Computed values

Compound & Space group & Case & observed & Functional & Remark & Result \\
\hline
rhombohedral NiZnTi2O6 & R3, rhombohedral & - & - & SevenNet-0 (machine-learned potential) & - & V/N 10.5 Å³/atom \\
monoclinic SnSi2 & C2/m, monoclinic & - & - & PBEsol & - & N(E) within ~0.4 eV of EF 0.156 states/eV per atom \\
monoclinic Li5CuCl6 & C2/m, monoclinic & - & - & PET-MAD-S 1.6 (machine-learned potential) & - & V/N 16.8 Å³/atom \\
monoclinic PtPdSi2 & P21/m, monoclinic & (010) plane strained biaxially by -1% & - & PET-OMat-S (machine-learned potential) & - & wavenumber of the lowest-lying optical phonon at the Brillouin zone centre (negative if imaginary) 44.07 cm-1 \\
trigonal GaAl2N3 & P3m1, trigonal & - & - & mBJ & - & direction-averaged hole mass mh (harmonic mean) 0.840 m_e \\
rhombohedral CoAuGa2Al2 & R-3m, rhombohedral & - & - & PW91 & doubtful: it includes the strain energy of another functional's geometry & formation energy per atom -0.33 eV per atom \\
monoclinic Ge4S5TeSe2 & Cm, monoclinic & - & - & LDA & - & N(E) within ~0.4 eV of EF 0.294 states/eV per atom \\
trigonal Cr2Si & P-3m1, trigonal & - & - & PET-OMat-S (machine-learned potential) & - & wavenumber of the lowest-lying optical phonon at the Brillouin zone centre (negative if imaginary) 152.4 cm-1 \\
monoclinic Sn3Ge4Si3 & Cm, monoclinic & - & - & PET-MAD-S 1.6 (machine-learned potential) & - & wavenumber of the lowest-lying optical phonon at the Brillouin zone centre (negative if imaginary) 57.46 cm-1 \\
trigonal InAlN2 & P3m1, trigonal & - & - & PET-OMat-S (machine-learned potential) & - & V/N 13.3 Å³/atom \\
hcp Nb & P63/mmc & - & Nb (Im-3m): volume 17.98 Å³/atom (diffraction) & PBE & - & V/N 18.6 Å³/atom \\
L12 Pt3Ga & - & - & - & PET-MAD-S 1.6 (machine-learned potential) & - & bulk modulus B0 214 GPa \\
VTaC2 & P-6 & - & - & PBEsol & - & lattice constant a 4.988 angstrom; c-axis lattice parameter 5.829 angstrom; volumetric mass density 10.15 g/cm³; mean nearest-neighbour distance 2.059 angstrom; distance from vanadium to the closest atom in its first coordination shell 2.016 angstrom; maximum distance from V to its first-shell neighbors 2.091 angstrom \\
CuPt-type InGaAs2 & - & - & - & PET-MAD-S 1.6 (machine-learned potential) & - & total-energy difference E − E_Cm 2.12 meV per atom \\
cubic Sn4Se3S & Pm-3m, cubic & (111) plane strained biaxially by +1.2% & - & PBE & - & V/N 27.4 Å³/atom \\
monoclinic Ti2ZrMoC4 & C2/m, monoclinic & - & - & LDA & - & V/N 10.4 Å³/atom \\
orthorhombic TaNb2C3 & Immm, orthorhombic & (001) plane strained biaxially by +2% & - & r2SCAN & without LO-TO splitting & highest Γ-point phonon frequency 634 cm-1 \\
tetragonal SrAuSi3 & I4mm, tetragonal & - & - & PBE & - & wavenumber of the lowest-lying optical phonon at the Brillouin zone centre (negative if imaginary) 99.96 cm-1 \\
trigonal TiSi2C3 & P3m1, trigonal & - & - & LDA & doubtful: it includes the strain energy of another functional's geometry & formation energy per atom 0.45 eV per atom \\
monoclinic Cd3HgTe4 & Pm, monoclinic & - & - & r2SCAN & doubtful: it includes the strain energy of another functional's geometry & formation energy per atom -0.46 eV per atom \\
orthorhombic Ni2InSb & Pmma, orthorhombic & uniaxial strain ∥ [001]: +2%, transverse dimensions constant & - & PBE & - & N(E) within ~0.2 eV of EF 0.477 states/eV per atom; energy relative to the unstrained structure 3.297 meV per atom; stress along the uniaxial loading direction (positive for tension) 2.925 GPa \\
trigonal PbGe7 & P3m1, trigonal & +1.2% uniaxial deformation along [1-100] & - & PBE & - & lattice constant a 4.202 angstrom; c-axis lattice parameter 13.86 angstrom; volumetric mass density 5.651 g/cm³; mean nearest-neighbour distance 2.537 angstrom; distance from lead to the closest atom in its first coordination shell 2.688 angstrom; maximum distance from Pb to its first-shell neighbors 2.765 angstrom \\
tetragonal GeSi7 & P-4m2, tetragonal & (001) plane strained biaxially by -3% & - & PBE & - & V/N 20.1 Å³/atom \\
trigonal Cd2SeTe & P3m1, trigonal & (0001) plane strained biaxially by +3% & - & PBEsol & without LO-TO splitting & highest Γ-point phonon frequency 172 cm-1 \\